Na2Sn4O9 in No. 165 by HSE06 → heat of formation -1.65 eV atom⁻¹
Sb7(PF6)F34 in P-1, (1-10) surface by r2SCAN+rVV10 → E_surf 0.15 J/m^2
ScMg2Ag in No. 216, neutral vacancy on the magnesium sublattice, Mg-rich conditions by r2SCAN → E_form 0.26 eV
RbLiMoO4 in No. 9 by r2SCAN+rVV10 → V/N 17.9 Å3/atom
K2FeF5 in No. 12, neutral vacancy on the iron sublattice by r2SCAN+U → net moment change per monovacancy (ΔM_vac) 2 Bohr magnetons
Cs3ScF6 in P4/mnc by r2SCAN → heat of formation -3.56 eV atom⁻¹
Sr7CaMnTi7O24 in No. 160, (11-20) surface plane by r2SCAN+U+rVV10 (remark: perhaps lowered by a distortion) → E_surf 1.78 J/m^2
BaV2O6 in No. 21 by r2SCAN → heat of formation -2.85 eV atom⁻¹ [experiment: formation enthalpy -2280 kJ/mol, or -2.63 eV/atom (298 K, thermochemical tables)]